DFT results

Compound; Symmetry; Case; lab value; Functional; Remark; Result
barium thulium oxide Ba₃Tm₂O₆; I4/mmm; -; -; HSE; 4f levels left out; theoretical bandgap 3.90 eV
Sr4Zr3TiO12; P21; -; -; HSE; -; net magnetic moment μ 0.00 μB per atom
Ba2GeSe4; Ama2; -; Ba2GeSe4 (P21/m): volume = 30.72 Å³/atom (diffraction); r2SCAN+rVV10; -; volume per atom 32.0 Å^3/atom
Mg₂Si₂As₃P; C2; Ir on the Si site (IrSi); -; r2SCAN, against HSE06's band edges; -; "position of the defect's donor level below E_CBM 0.96 eV; EA − EV 1.48 eV; trap depth of the deepest defect level, relative to the nearest band edge 0.88 eV; defect emission peak energy 0.76 eV; classical capture barrier height in the configuration coordinate diagram 0.74 eV"
Ti2PbC; P63/mmc; -; -; r²SCAN; -; volume per atom 15.6 Å^3/atom
sulvanite-type Cu3TaS4; P-43m; -; band gap = 2.83 eV (powder, optical spectroscopy); DD-r2SCANH with spin-orbit coupling; -; theoretical bandgap 3.30 eV
α-Ti₃AlC₂; -; dilute Y impurity; -; GGA-PBEsol; -; "solution energy of Y 0.65 eV; solution energy of Y referenced to its chemical potential at saturation 0.93 eV; Y solute misfit volume ΔV 10.2 Å^3"
Ta8Sn; I4/mmm; -; -; r²SCAN; -; "density 15.68 g/cm³; ΔE vs. competing phases 60 meV/atom; energy of cohesion 7.45 eV per atom; electronic density of states at the Fermi level N(EF) 0.96 per eV per atom"